Ba2TaMoO6 (space group P42/mmc) | r2SCAN meta-GGA | formation energy from the elements -2.96 eV per atom
Rb3CuC4 (space group I4/mmm) | HSE06 hybrid DFT | formation energy from the elements 0.33 eV per atom
Pt2CuZn (space group I4/mmm) | r2SCAN meta-GGA | formation energy from the elements -0.42 eV per atom
Ti2Rh (space group I4/mmm) | r2SCAN meta-GGA | formation energy from the elements -0.67 eV per atom
HgFe2S4 (space group P-42m) | r2SCAN meta-GGA | formation energy from the elements -0.40 eV per atom
Sc4Be3Ge4 (space group R3m) | r2SCAN meta-GGA | formation energy from the elements -0.65 eV per atom
ScCrAl (space group Imma) | DFT (PBE) | formation energy from the elements -0.21 eV per atom
VNS4 (space group P-1) | r²SCAN+rVV10 | formation energy from the elements -0.54 eV per atom
YBeBN (space group P4/nmm) | DFT (PBE) | formation energy from the elements -0.91 eV per atom
nickel orthotellurate (Ni3TeO6) (space group R3) | r²SCANh | formation energy from the elements -1.36 eV per atom; vs expt.: formation enthalpy = -1265 kJ/mol (powder, 298 K, transpiration vapour pressure)
tungsten sulfoselenide (WSeS) (space group P-3m1) | r²SCAN+rVV10 | formation energy from the elements -0.75 eV per atom
GdSc2UO6 (space group Pmc21) | r²SCAN+U | formation energy from the elements -3.73 eV per atom